DFT results

crystal  symmetry  case  method  result  observed
Ga2AlN3  P3m1  -  DFT-PBE  lattice constant a 3.181 Å; lattice constant c 7.796 Å; density 5.066 g/cm³; mean distance to the nearest neighbour 1.933 Å  -
alpha-cristobalite SiO2  -  -0.75% (001) biaxial strain  DFT-PBEsol  lattice constant a 5.008 Å; lattice constant c 7.017 Å; density 2.267 g/cm³; mean distance to the nearest neighbour 1.620 Å; shortest distance from Si to its first shell of neighbours 1.620 Å; longest distance from Si to its first shell of neighbours 1.621 Å  unstrained SiO2 (cristobalite, P41212): density 2.3 g/cm³ (listed as specific gravity); unstrained SiO2 (α-cristobalite, P41212): a = 4.971, c = 6.928 Å
Mn11NiO16  P2  -  PBE+U  lattice constant a 6.331 Å; lattice constant b 8.174 Å; lattice constant c 6.365 Å; β of the conventional cell 97.90 °  -
γ-Zn3P2O8  -  -  DFT-PBEsol  lattice constant a 5.041 Å; lattice constant b 8.446 Å; lattice constant c 8.673 Å; density 3.999 g/cm³; mean distance to the nearest neighbour 1.640 Å; β of the conventional cell 119.7 °  Zn3P2O8 (monoclinic): density 4 g/cm³ (288 K)
trigonal Mn5Nb5Si6  P31m, #157  -  DFT-PBE  lattice constant a 7.237 Å; lattice constant c 5.063 Å; density 6.563 g/cm³; mean distance to the nearest neighbour 2.476 Å; shortest distance from Nb to its first shell of neighbours 2.467 Å; longest distance from Nb to its first shell of neighbours 3.233 Å  -
triclinic Hf4SO7  P1, #1  -  DFT (LDA)  lattice constant a 5.104 Å; lattice constant b 5.147 Å; lattice constant c 5.321 Å; density 10.33 g/cm³; mean distance to the nearest neighbour 2.085 Å; shortest distance from Hf to its first shell of neighbours 1.988 Å  -
monoclinic ordered Hf0.25Zr0.375Ti0.375N  P2/m, #10  -1.5% (001) biaxial strain  DFT-PBEsol  lattice constant a 6.147 Å; lattice constant b 3.082 Å; lattice constant c 8.910 Å; density 8.718 g/cm³; mean distance to the nearest neighbour 2.151 Å; shortest distance from N to its first shell of neighbours 2.109 Å  -
orthorhombic Ni8CoFe3  Pmmm, #47  -  DFT-PBEsol  lattice constant a 3.473 Å; lattice constant b 3.513 Å; lattice constant c 10.40 Å; density 9.104 g/cm³; mean distance to the nearest neighbour 2.450 Å  -
trigonal SnGe2Te3  P-3m1, #164  +3% uniaxial strain parallel to [11-20]  DFT-PBEsol  lattice constant a 4.276 Å; lattice constant c 10.36 Å; density 6.438 g/cm³; mean distance to the nearest neighbour 2.991 Å; shortest distance from Ge to its first shell of neighbours 2.965 Å; longest distance from Ge to its first shell of neighbours 2.994 Å  -
tetragonal SnCdS2  P4mm, #99  -  rev-vdW-DF2  lattice constant a 5.030 Å; lattice constant c 3.852 Å; density 5.030 g/cm³; mean distance to the nearest neighbour 2.644 Å  -
Hf2NbTiO8  P-42m  -  DFT-PBE  lattice constant a 5.089 Å; lattice constant c 5.012 Å; density 8.006 g/cm³; mean distance to the nearest neighbour 1.973 Å; shortest distance from Nb to its first shell of neighbours 2.009 Å; longest distance from Nb to its first shell of neighbours 2.009 Å  -
BaPbH6  R-3m  -  DFT-PBEsol  lattice constant a 7.219 Å; lattice constant c 6.942 Å; density 5.574 g/cm³; mean distance to the nearest neighbour 2.042 Å; shortest distance from Ba to its first shell of neighbours 2.652 Å; longest distance from Ba to its first shell of neighbours 2.704 Å  -
Ag  Fm-3m  -  DFT-PBE  lattice constant a 4.144 Å; density 10.07 g/cm³; mean distance to the nearest neighbour 2.930 Å; shortest distance from Ag to another atom 2.930 Å  a = 4.086 Å (fcc), density 10.5 g/cm³ (bulk)
ferroelectric TaLiO3  -  +1% uniaxial strain parallel to [11-20]  DFT-PBEsol  lattice constant a 5.153 Å; lattice constant c 13.74 Å; density 7.397 g/cm³; mean distance to the nearest neighbour 1.947 Å; shortest distance from O to its first shell of neighbours 1.921 Å; longest distance from O to its first shell of neighbours 2.303 Å  unstrained TaLiO3 (R3c): a = 5.154, c = 13.783 Å (single crystal); unstrained TaLiO3 (trigonal, R3c): density 7.451 g/cm³ (293 K)
CaF2-type NiSi2  -  -2% (111) biaxial strain  DFT-PBE  lattice constant a 5.404 Å; density 4.840 g/cm³; mean distance to the nearest neighbour 2.331 Å; shortest distance from Ni to its first shell of neighbours 2.331 Å; longest distance from Ni to its first shell of neighbours 2.368 Å; strain normal to the (111) plane 1.756 %  unstrained NiSi2 (Fm-3m): density 4.83 g/cm³; unstrained NiSi2 (cubic Fm-3m): a = 5.406 Å (diffraction)
orthorhombic NiCo3B2  Fmm2, #42  +1.5% uniaxial strain parallel to [010]  DFT-PBE  lattice constant a 4.173 Å; lattice constant b 7.165 Å; lattice constant c 6.997 Å; density 8.162 g/cm³; mean distance to the nearest neighbour 2.121 Å; shortest distance from Co to its first shell of neighbours 2.125 Å  -
Er5Fe2B7  Cmmm  -  DFT-PBE  lattice constant a 7.898 Å; lattice constant b 14.13 Å; lattice constant c 3.780 Å  -
tetragonal TiBaO3  -  +1% (001) biaxial strain  DFT-PBEsol  lattice constant a 4.007 Å; lattice constant c 4.020 Å; density 5.999 g/cm³; mean distance to the nearest neighbour 2.101 Å; shortest distance from Ti to its first shell of neighbours 1.847 Å; longest distance from Ti to its first shell of neighbours 2.173 Å  unstrained TiBaO3 (P4mm): a = 3.996, c = 4.029 Å (powder XRD), density 5.9 g/cm³ (single crystal, given as specific gravity)
orthorhombic AuLiS  Fddd, #70  -  DFT-PBE  lattice constant a 9.022 Å; lattice constant b 9.146 Å; lattice constant c 11.32 Å; density 6.709 g/cm³; mean distance to the nearest neighbour 2.410 Å  a = 8.925, b = 8.969, c = 11.206 Å (153 K, diffraction, on the paper's own axes)
orthorhombic Sn3Cu2AuNi6  Immm, #71  +1% (100) biaxial strain  DFT-PBEsol  lattice constant a 3.980 Å; lattice constant b 6.640 Å; lattice constant c 12.21 Å; density 10.63 g/cm³; mean distance to the nearest neighbour 2.556 Å; shortest distance from Cu to its first shell of neighbours 2.562 Å  -
rhombohedral SnMgN2  R3m, #160  at p = 5 GPa  DFT-PBE  lattice constant a 3.394 Å; lattice constant c 16.71 Å; density 5.109 g/cm³; mean distance to the nearest neighbour 2.040 Å; shortest distance from Sn to its first shell of neighbours 1.996 Å; longest distance from Sn to its first shell of neighbours 2.135 Å  -
orthorhombic NbTiGe2Si2  F222, #22  -2% uniaxial strain parallel to [010]  DFT-PBEsol  lattice constant a 4.896 Å; lattice constant b 8.261 Å; lattice constant c 8.689 Å; density 6.468 g/cm³; mean distance to the nearest neighbour 2.575 Å; shortest distance from Ge to its first shell of neighbours 2.562 Å  -
AlSbO4  P3121  +3% biaxial strain in the (0001) plane  DFT-PBE  lattice constant a 5.494 Å; lattice constant c 11.87 Å; density 3.416 g/cm³; mean distance to the nearest neighbour 1.793 Å; shortest distance from Sb to its first shell of neighbours 1.886 Å; longest distance from Sb to its first shell of neighbours 1.893 Å  -
MgZnTi2O6  R3  +1% biaxial strain in the (0001) plane  DFT-PBE  lattice constant a 5.160 Å; lattice constant c 13.96 Å; density 4.355 g/cm³; mean distance to the nearest neighbour 1.925 Å; shortest distance from Zn to its first shell of neighbours 2.054 Å; longest distance from Zn to its first shell of neighbours 2.281 Å  -